{"formula": "ordered LaTe0.75S0.25(01-18) surface", "sg": "R-3m", "xc": "DFT (r2SCAN)", "r²SCAN adsorption energy E_ads of molecularly adsorbed NH3 [eV]": -0.83}
{"formula": "Hf2Ti2N3(1 0 1) surface", "sg": "C2/m", "xc": "DFT (r2SCAN)", "specific surface energy [J m⁻²]": 2.0}
{"formula": "Ba4BiAsO", "sg": "I4mm", "xc": "hybrid DFT (HSE06)", "theoretical Eg (direct) [eV]": 1.12}
{"formula": "In4Sb2O9", "sg": "Pbam", "xc": "DFT (r2SCAN)", "cell volume per atom [Å³/atom]": 15}
{"formula": "Ti3W", "sg": "P4/mmm", "xc": "DFT (r2SCAN)", "magnetization M [μB per atom]": 0.0}
{"formula": "ordered Hg0.75Cd0.25Se", "sg": "I-42m", "xc": "r2SCAN+rVV10", "cell volume per atom [Å³/atom]": 29}
{"formula": "Cs2MgSnTe4", "sg": "I-42m", "xc": "the study of doping limits (r2SCAN+rVV10, against HSE06's band edges)", "n-type pinning energy below the CBM [eV]": 0.11}
{"formula": "CoAlSi(0 1 0) surface", "sg": "P2_1/m", "case": "non-spin-polarized", "xc": "DFT (r2SCAN)", "workfunction [eV]": 4.8}
{"formula": "La2In", "sg": "P-6m2", "case": "(11-20) surface", "xc": "DFT (r2SCAN)", "specific surface energy [J m⁻²]": 0.8}
{"formula": "ErMoN2", "sg": "Pnma", "xc": "DFT (r2SCAN)", "cell volume per atom [Å³/atom]": 12}
{"formula": "CoNiSi", "sg": "Pnma", "case": "neutral Co vacancy", "xc": "DFT (r2SCAN)", "vacancy-induced Δμ_tot [μ_B]": 1.76}
{"formula": "Ni7PtSi8", "sg": "P-1", "case": "pH: 7", "xc": "a Pourbaix diagram (r2SCAN, with tabulated energies of ions and oxides)", "thermodynamic driving force for aqueous decomposition at pH 7 and a potential of 1.23 V [eV per atom]": 5.15, "fraction of non-O, non-H atoms dissolved or released as gas at pH 7 and 1.23 V [%]": 88, "V(O-containing solid products)/V(parent) at pH 7, E = 1.23 V": 0.3}
{"formula": "HgIn4Te3", "sg": "P2/c", "case": "(10-1) surface", "xc": "DFT (r2SCAN)", "remark": "on (10−1), O next to In, H to Te", "dissociation barrier of adsorbed H2O (r2SCAN) [eV]": 1.12, "Ea(H2O(g) dissociative adsorption, r2SCAN) [eV]": 0.72, "H2O dissociated-state energy with the fragments next to each other (r2SCAN meta-GGA) [eV]": 0.33, "r2SCAN transition-state energy for H2O dissociation [eV]": 0.722}
{"formula": "Cd3BeS4", "sg": "I-42m", "xc": "derived from HSE06, and from the study of doping limits (r2SCAN, against HSE06's band edges)", "width of the Fermi-level window between the doping limits [eV]": 2.96}
{"formula": "BaTi4O9", "sg": "Pmmn", "xc": "r2SCAN+U", "cell volume per atom [Å³/atom]": 13}
{"formula": "SrWN3", "sg": "P1", "xc": "r2SCAN+rVV10", "calculated density [g/cm³]": 7.34, "energy above the convex hull of competing phases [meV per atom]": 56, "cohesive energy [eV per atom]": 5.81}